First-principles data

With WC, we obtain for the neutral Si(C) defect in Ge2SiC (space group P-4m2) (32-atom cell, from the pure elements) (remark: doubtful: it includes the strain energy of another functional's geometry) an E_f of -1.6 eV.
Calculations on the neutral V(Ti) defect (next to 3 C and 3 N) in Ti2CN (space group P-1) (32-atom cell, from the pure elements) with DFT (r2SCAN) (remark: doubtful: it includes the strain energy of another functional's geometry) yield an E_f of 5.6 eV.
Calculations on the neutral F(i) defect in cubic SrF2 (space group Fm-3m) (24-atom cell, F-rich) with SevenNet-l3i5+D3(BJ) (machine-learned potential) yield an E_f of 0.6 eV.
Calculations on a neutral Na vacancy in NaLiAl2Se4 (space group C2221) (32-atom cell, from the pure elements) with DFT-PBEsol yield an E_f of 3.0 eV.
With AM05, we obtain for the neutral C(i) defect in Co3NiSi8 (space group I4/mmm) (24-atom cell, from the pure elements) (remark: doubtful: it includes the strain energy of another functional's geometry) an E_f of 3.5 eV.
With SevenNet-l3i5 (machine-learned potential), we obtain for the neutral V(F) defect (next to 1 Ba and 2 Sr) in ordered Ba0.5Sr0.5F2 (space group Pmn2_1) (24-atom cell, from the pure elements) an E_f of 5.8 eV.
With DFT (r2SCAN), we obtain for the neutral V(Hf) defect in ordered Hf0.75Ti0.25O2 (space group P-43m) (24-atom cell, from the pure elements) (remark: doubtful: it includes the strain energy of another functional's geometry) an E_f of 17.9 eV.
Calculations on the neutral As(Ga) defect in TlGaPAs (space group R3m) (28-atom cell, from the pure elements) with PET-OMAD-S (machine-learned potential) yield an E_f of 1.6 eV.
Calculations on the neutral V(Nb) defect (next to 2 As and 4 P) in ordered NbAs0.5P0.5 (space group Imm2) (36-atom cell, from the pure elements) with DFT (r2SCAN) yield an E_f of 4.2 eV.
With revTPSS, we obtain for the neutral V(Hf) defect in C15 HfZn2 (space group Fd-3m) (24-atom cell, Zn-rich) (remark: doubtful: it includes the strain energy of another functional's geometry) an E_f of 1.4 eV.
With DFT (LDA), we obtain for the neutral Cu(Se) defect in chalcopyrite CuGaSe2 (32-atom cell, from the pure elements) (remark: doubtful: it includes the strain energy of another functional's geometry) an E_f of 3.5 eV.
Calculations on the neutral Li(i) defect in LiYHfZr (space group P3m1) (36-atom cell, from the pure elements) with MACE-MPA-0 (machine-learned potential) (remark: doubtful: the cells may differ in a second way, such as a distortion that only some of them made, so their differences needn't come from the stated change) yield an E_f of -0.2 eV.
With WC, we obtain for the neutral V(Ag) defect in SrAgAs (space group P6_3/mmc) (24-atom cell, from the pure elements) (remark: doubtful: it includes the strain energy of another functional's geometry) an E_f of 0.5 eV.
With SevenNet-l3i5+D3(BJ) (machine-learned potential), we obtain for the neutral F(i) defect in ordered Sn0.75Ge0.25O2 (space group Pmmm) (24-atom cell, from the pure elements) an E_f of 0.9 eV.
Calculations on the neutral H(i) defect in beta-Ge3N4 (space group P6_3/m) (28-atom cell, N-rich) with DFT (LDA) (remark: doubtful: it includes the strain energy of another functional's geometry) yield an E_f of 1.7 eV.
Calculations on the neutral V(Sb) defect (next to 2 Al and 2 In) in InGaAl2Sb4 (space group Pmm2) (32-atom cell, from the pure elements) with MACE-MPA-0+D3(BJ) (machine-learned potential) yield an E_f of 2.0 eV.
Calculations on a neutral Mg vacancy in MgAl2S4 (space group Fd-3m) (28-atom cell, from the pure elements) with DFT (r2SCAN) yield an E_f of 5.6 eV.
With EAM (force field), we obtain for the neutral V(Pd) defect in fcc Pd (27-atom cell, from the pure elements) an E_f of 1.5 eV. When Pd (Fm-3m) is measured, the vacancy formation energy is 1.85 eV (by positron annihilation).
With DFT (LDA), we obtain for the neutral V(O) defect in rutile SnO2 (24-atom cell, Sn-rich) (remark: doubtful: it includes the strain energy of another functional's geometry) an E_f of 1.5 eV.
With SevenNet-l3i5 (machine-learned potential), we obtain for the neutral P(As) defect in CrPAs (space group C2/m) (36-atom cell, from the pure elements) an E_f of -0.4 eV.
Calculations on a neutral Li-on-Na antisite in Na4Li2MnCl8 (space group I4/mmm) (30-atom cell, from the pure elements) with SevenNet-0 (machine-learned potential) yield an E_f of 0.0 eV.
Calculations on the neutral N(i) defect in Ni (space group Fm-3m) (27-atom cell, from the pure elements) with DFT-PBE yield an E_f of 1.0 eV.
With DFT (r2SCAN), we obtain for a neutral Ti-on-Mg antisite in a sheet of MgTiO3 (30-atom cell, from the pure elements) an E_f of 0.7 eV.
With DFT-PBE, we obtain for the neutral Ni(Ge) defect (8-fold site) in PtNiGeSi (space group Pm) (32-atom cell, from the pure elements) an E_f of 0.9 eV.